Q: What does r²SCAN give for Sc₂Se₃ (scandium sesquiselenide) (space group C2/m, #12) (remark: doubtful)?
A: The effective mass of electrons is 0.42 m₀.

Q: What does optB86b-vdW give for LuNbO₄ (lutetium orthoniobate) (space group Cmcm, #63) (remark: doubtful: it includes the strain energy of another functional's geometry)?
A: The heat of formation is -3.21 eV per atom.

Task: estimate the r²SCAN result for ordered InP₀.₇₅Sb₀.₂₅ (space group Amm2, #38) (remark: without LO-TO splitting).
Answer: highest Γ-point phonon frequency 309 cm^-1

Q: What does r²SCAN give for CaAuP (space group P6₃/mmc, #194)?
A: The heat of formation is -1.01 eV per atom.

Q: What does r²SCAN give for BaZnO2 (space group Cmcm)?
A: The static ε_r is 17.1.

Q: What does DD-RSH-CAM give for BaNiF₆ (barium hexafluoronickelate(IV)) (space group R3̄, #148)?
A: The computed direct gap E_g,dir is 7.877 eV.

Q: What does mTASK give for In₅AlN₆ (space group P3m1, #156)?
A: The computed direct gap E_g,dir is 0.812 eV.

Task: estimate the MACE-MPA-0+D3(BJ) (machine-learned potential) result for Cd2Hg4Se3S3 (space group P1).
Answer: polycrystalline shear wave velocity 1.294 km s⁻¹ and Debye temperature (elastic) 144.3 K

Q: What does r2SCANh give for LiO₂ (lithium superoxide) (space group P2₁/c, #14)?
A: The computed VBM–CBM gap is 1.59 eV.

Task: estimate the PBEsol result for CaScSe₂ (space group R3̄m, #166) (on the lattice of CaYSe2).
Answer: intrinsic resistivity at 300 K 39.8 μΩ cm

Q: What does PET-OMAD-S+D3(BJ) (machine-learned potential) give for BiSb₃S₆ (space group Cm, #8) (at 1.5 GPa) (remark: without LO-TO splitting)?
A: The highest Γ-point phonon frequency is 301 cm^-1.

Q: What does r²SCAN give for RbK₂InCl₄ (space group P2/m, #10) (-0.75% biaxial strain in the (001) plane)?
A: The maximum first-shell bond length around indium is 3.231 Å and the strain component in the direction normal to (001) is 0.872 %.

Q: What does PET-OMat-S (machine-learned potential) give for Ga₂AlPAs₂ (space group P3m1, #156)?
A: The heat of formation is -0.42 eV per atom.

Task: estimate the PBEsol result for VWGe₄ (space group C2/m, #12).
Answer: lowest ω_opt(Γ) (< 0 if imaginary) 141.2 cm^-1

Task: estimate the MACE-MPA-0 (machine-learned potential) result for Pb₄Cd₂SnTe₇ (space group R3m, #160).
Answer: shear modulus (VRH average) 14.67 GPa, Young's modulus (Voigt–Reuss–Hill average) 39.18 GPa, elastic stiffness constant C11 56.96 GPa, elastic stiffness constant C12 32.38 GPa, elastic stiffness constant C13 29.84 GPa and elastic stiffness constant C33 59.67 GPa

Task: estimate the PBEsol result for ordered Sn₀.₅Ge₀.₅Se₀.₅Te₀.₅ (space group R3m, #160).
Answer: computed direct gap E_g,dir 0.241 eV

Task: estimate the TASK result for ordered Ga₁.₅Al₀.₅NAs (space group Pmm2, #25).
Answer: computed VBM–CBM gap 0.00 eV

Task: estimate the HSE06 result for CoNiAgIr (space group Pmm2).
Answer: heat of formation 0.13 eV per atom

Task: estimate the r²SCAN result for ordered Ca₃Mg₀.₅Cd₁.₅Ga (space group I4mm, #107) (remark: without LO-TO splitting).
Answer: highest Γ-point phonon frequency 212 cm^-1

Task: estimate the HSE06 result for Mg₂BC₂ (space group I4/mmm, #139).
Answer: average volume per atom 11.5 Å³/atom

Q: What does r²SCAN give for CdSiBi2 (space group I-42d) (-1% uniaxial strain along [100])?
A: The average volume per atom is 33.6 Å³/atom.

Q: What does optPBE-vdW give for Ba3NAs (space group P63/mmc)?
A: The computed VBM–CBM gap is 0.85 eV.

Q: What does r²SCAN give for Nb3Ir (space group Pm-3n)?
A: The mean density of states in a window of roughly ±0.4 eV centred on E_F is 0.697 states/eV per atom, the shear modulus (VRH average) is 110.9 GPa, the Young's modulus (Voigt–Reuss–Hill average) is 287.5 GPa, the elastic stiffness constant C11 is 446.9 GPa, the elastic stiffness constant C12 is 129.1 GPa and the elastic stiffness constant C44 is 86.87 GPa.

Task: estimate the PBEsol result for HgZnSn2Sb4 (space group I-4) (at 4.5 GPa).
Answer: average volume per atom 30.1 Å³/atom

Q: What does HSE06 give for ZnIn₂Se₄ (zinc indium selenide) (space group P4̄2m, #111)?
A: The average volume per atom is 27.6 Å³/atom.
In the lab, ZnIn2Se4 (I-4) shows a volume of 26.60 Å³/atom (diffraction).

Q: What does HSE06 give for Y₂CuO₂ (space group I4/mmm, #139) (on the lattice of Y2AuO2) (remark: without LO-TO splitting)?
A: The highest Γ-point phonon frequency is 537 cm^-1.

Task: estimate the r²SCAN result for Ag8CuNi (space group Cmmm) (remark: without LO-TO splitting).
Answer: highest Γ-point phonon frequency 200 cm^-1

Task: estimate the PBEsol result for ZrPt2In (space group Fm-3m).
Answer: elastic stiffness constant C44 55.01 GPa and Poisson's ratio from the Hill-averaged bulk and shear moduli 0.435

Task: estimate the r2SCAN+D3(BJ) result for Zr3Ti3Te4 (space group Amm2).
Answer: average volume per atom 23.6 Å³/atom

Q: What does r2SCAN+SOC give for ordered SrMo₂Si₁.₅Ge₀.₅C (space group I4mm, #107)?
A: The computed VBM–CBM gap is 0.00 eV.

Q: What does PBEsol+DMFT give for ZrIrRhIn (space group I4̄m2, #119)?
A: The largest paramagnetic-state d-shell local moment at long times is 0.040 Bohr magnetons, the largest instantaneous d-shell magnetic moment is 1.192 Bohr magnetons and the m*/m_band is 1.039.

Q: What does r2SCAN+SOC give for Cu₂ZnI₄ (space group P4̄2m, #111) (remark: doubtful)?
A: The effective mass of electrons is 0.26 m₀.